[GFN1-xTB (tight binding)] C6Si5Ta (No. 157): density of states within about 0.4 eV of the Fermi energy = 0.359 states/eV per atom, GH = 81.45 GPa, aggregate Young's modulus Y (VRH) = 213.4 GPa, C11 = 294.6 GPa, C12 = 141.4 GPa, C13 = 112.8 GPa
[GLLB-SC] cubic perovskite CsCdF3 (Pm-3m), +2% biaxial strain in the (001) plane, other dimensions held: computed energy band gap = 6.27 eV
[PET-OMat-S (machine-learned potential)] YBaCuRuO5 (P4mm), +1.6% biaxial strain in the (001) plane, other dimensions held: strain energy per atom = 8.482 meV atom⁻¹, mean biaxial stress (tension positive) = 6.116 GPa
[GGA-PBE] Br2Mn, sheet, +1% biaxial strain in its plane: minimum optical phonon frequency ω_min at the Γ point (imaginary modes negative) = 77.25 1/cm
[GGA-PBEsol] BrLuO (No. 129), on the lattice of NdOBr: average distance from each atom to its closest neighbor = 2.545 Å, average distance from the Lu site to its 4 nearest neighbors = 2.208 Å
[SevenNet-l3i5 (machine-learned potential)] AlHf4N3 (No. 194) (remark: without LO-TO splitting): maximum zone-center phonon frequency (no LO-TO splitting) = 442 1/cm
[GGA-PBE] C2N3Nb5 (No. 166): lattice constant a = 3.138 Å, lattice constant c = 38.82 Å, calculated density = 7.982 g/cm^3, average distance from each atom to its closest neighbor = 2.206 Å
[GGA-PBEsol] rutile NiF2 (P42/mnm), -0.8% biaxial strain in the (001) plane: net magnetization = 0.00 μB per atom
[GGA-PBEsol] BiPZn3 (No. 47), at 16 GPa: calculated density = 8.386 g/cm^3, average distance from each atom to its closest neighbor = 2.369 Å, average distance from the Bi site to its 6 nearest neighbors = 2.840 Å
[HSE06@PBE] GaAlO3 (R3c), -1% uniaxial strain along [0001]: computed energy band gap = 5.35 eV; vs lab value: GaAlO3 (alloy, R-3c): band gap = 6.45 eV (film, XPS energy-loss onset)
[GGA-PBE] CSi5Sn2 (No. 35): cell volume per atom = 20.8 Å^3/atom
[r²SCAN] hcp Pd (P63/mmc), +6.75% shear strain between [1-100] and [0001]: minimum optical phonon frequency ω_min at the Γ point (imaginary modes negative) = 50.53 1/cm
[GGA-PBEsol] Ba2InNbO6 (P4/mmm), +2% biaxial strain in the (001) plane: cell volume per atom = 14.6 Å^3/atom
[HSE06@PBE] AgAuK4PSb (No. 8): computed energy band gap = 1.62 eV
[GGA-PBE] fluorite-type CoSi2: E_f = -0.45 eV/atom; vs lab value: formation enthalpy = -102.8 kJ/mol
[SevenNet-l3i5+D3(BJ) (machine-learned potential)] CGa2S (No. 160): C44 = 28.60 GPa
[PW91] MgS (No. 225), on the lattice of MgSe: hole conductivity effective mass (directional harmonic mean) = 0.471 m_e
[r2SCAN+rVV10] CGe2PbSi2 (No. 156), +0.8% biaxial strain in the (0001) plane: computed energy band gap = 0.00 eV
[RPBE] CIn2Te (No. 166): density of states within about 0.2 eV of the Fermi energy = 0.331 states/eV per atom, average vF = 8.032 10⁵ m/s
[r²SCAN] MoNbSeTe3 (No. 156) (remark: doubtful: it includes the strain energy of another functional's geometry): E_f = -0.49 eV/atom
[r²SCAN] Si3C2Ge (Cm), +0.75% biaxial strain in the (001) plane: density of states within about 0.4 eV of the Fermi energy = 0.105 states/eV per atom, strain energy per atom = 0.957 meV atom⁻¹, mean biaxial stress (tension positive) = 1.679 GPa
[SevenNet-0 (machine-learned potential)] Cd3PbTe4 (No. 160) (remark: without LO-TO splitting): maximum zone-center phonon frequency (no LO-TO splitting) = 142 1/cm
[PET-MAD-S 1.6 (machine-learned potential)] GaN3Sc2 (No. 123): cell volume per atom = 10.8 Å^3/atom
[PET-OMAD-S (machine-learned potential)] AlMg4Sb (No. 166): bulk modulus K = 41 GPa